Calculated properties

Experimentally, BaPbO3 (perovskite type) has a density of 8.352 g/cm³ (X-ray cell volume). We ran GGA-PBEsol on barium lead oxide (space group P6_3/mmc, #194) and found that its density is 7.495 g/cm³, its mean distance to the nearest neighbour is 2.353 Å, its lattice constant a is 5.923 Å, its lattice constant c is 5.724 Å and its mean distance from the Pb site to its 6 nearest neighbours is 2.200 Å.

We ran WC on Lu2O6ScY (space group R32, #155) (at 4.5 gigapascals) and found that its calculated smallest direct gap is 2.890 eV.

We ran GGA-PBEsol on LiSrTiH6 (space group F-43m) (-3% uniaxial strain along [111], other dimensions held) and found that its mean distance to the nearest neighbour is 1.928 Å, its shortest distance from Li to its first shell of neighbours is 1.878 Å and its longest distance from Li to its first shell of neighbours is 1.943 Å.

Experimentally, unstrained Ti (P63/mmc) has a volume of 17.66 Å³/atom (diffraction). When titanium (space group Fm-3m, #225) ((110)-plane biaxial strain: -3%) is calculated with GGA-PBEsol, the volume is 16.1 Å³/atom.

When GaInSeTe (space group P2/m, #10) (at 2 gigapascals) is calculated with r²SCAN, the volume is 24.7 Å³/atom.

We ran MACE-MPA-0 (machine-learned potential) on gaspéite (nickelous carbonate) (strained +3% in shear between [11-20] and [1-100]) and found that its energy relative to the unstrained cell is 2.260 meV/atom and its shear stress is 2.643 GPa.

We ran PET-MAD-S 1.6 (machine-learned potential) on ordered Ta0.5Nb0.5C (space group P-6m2, #187) and found that its volume is 13.1 Å³/atom.

When NbSSe (space group P6_3mc, #186) is calculated with PBE+D3(BJ), the density is 5.633 g/cm³, the mean distance to the nearest neighbour is 2.507 Å, the lattice constant a is 3.360 Å, the lattice constant c is 12.29 Å and the mean distance from the Nb site to its 6 nearest neighbours is 2.531 Å.

When CdZn4SSe4 (space group Imm2) (+3.6% shear strain between [001] and [100]) is calculated with r²SCAN, the electron effective mass is 0.13 m_e.

We ran GGA-PBE on AlAs4GaIn2 (space group Pmm2, #25) and found that its volume is 26.5 Å³/atom.

In the lab, AgInSe2 (I-42d) shows a = 6.1, c = 11.645 Å (chalcopyrite, X-ray diffraction) and a density of 5.8 g/cm³ (chalcopyrite). We ran GGA-PBEsol on chalcopyrite AISe and found that its lattice constant a is 6.064 Å, its lattice constant c is 11.89 Å, its density is 5.784 g/cm³, its mean distance to the nearest neighbour is 2.608 Å and its shortest distance from Ag to another atom is 2.607 Å.

When Ge3Si (space group R3m) (+2.4% biaxial strain in the (11-20) plane, other dimensions held) is calculated with AM05, the calculated band gap is 0.00 eV.

When MnP2V (space group Pmn2_1, #31) (-1% uniaxial strain parallel to [100]) is calculated with PET-MAD-S 1.6 (machine-learned potential), the volume is 12.1 Å³/atom.

We ran PET-MAD-S 1.6 (machine-learned potential) on C2NbSi (space group P3m1, #156) and found that its shear modulus (Hill average) is 78.59 GPa, its Young's modulus (Hill average) is 208.5 GPa, its elastic constant C11 is 325.0 GPa, its elastic constant C12 is 74.23 GPa, its elastic constant C13 is 177.6 GPa and its elastic constant C33 is 326.9 GPa.

We ran PW91 on Al (space group Cmcm) (remark: doubtful: it includes the strain energy of another functional's geometry) and found that its energy relative to the fcc structure is 70.73 meV/atom.

In experiments on KTaO3 (Pm-3m), the band gap is 3.6 eV (perovskite). We ran PBE0@PBE on perovskite potassium metatantalate and found that its calculated band gap is 4.62 eV.

When C5Mo2NbW2 (space group R-3m, #166) (at 10 gigapascals) is calculated with PBE+rVV10L, the volume is 10.3 Å³/atom.

We ran GGA-PBE on a 2D slab of SSeSn (+1.5% equibiaxial in-plane strain) and found that its mean distance to the nearest neighbour is 2.674 Å, its height between the outermost atoms is 3.036 Å, its shortest distance from Sn to its first shell of neighbours is 2.644 Å and its longest distance from Sn to its first shell of neighbours is 2.733 Å.

We ran GGA-PBE on FeMn2CSn (space group P4/mmm) (-1.5% uniaxial strain along [100]) and found that its magnetic moment is 0.53 μB/atom.

We ran PBE+U on O9Rh4V2 (space group Pbam, #55) and found that its lattice constant a is 6.463 Å, its lattice constant b is 8.334 Å and its lattice constant c is 6.647 Å.

We ran HSE06@PBE on a 2D slab of ordered Mo0.75W0.25S2 (+3.2% equibiaxial in-plane strain) and found that its electron affinity is 4.36 eV.

In experiments on unstrained ZrO2 (phase not stated), the electronic permittivity is 4.8 (from refractive index squared), the refractive index is 2.13 and the size of the birefringence is 0.07. When anatase-type zirconium(IV) oxide (-1.5% uniaxial strain parallel to [001]) is calculated with GGA-PBE, the mean electronic relative permittivity is 4.424, the long-wavelength refractive index (mean over directions) is 2.103 and the birefringence (extraordinary less ordinary index) is -0.048.

When ordered Sn0.125Si0.875C (space group Cm, #8) ((001)-plane biaxial strain: -1%) is calculated with GGA-PBEsol (remark: doubtful), the hole mass (harmonic mean over directions) is 0.618 m_e.

When Ag6InSi (space group P4/mmm, #123) is calculated with GGA-PBEsol, the density is 9.702 g/cm³, the mean distance to the nearest neighbour is 2.834 Å, the lattice constant a is 4.083 Å, the lattice constant c is 8.111 Å and the mean distance from the Si site to its 12 nearest neighbours is 2.840 Å.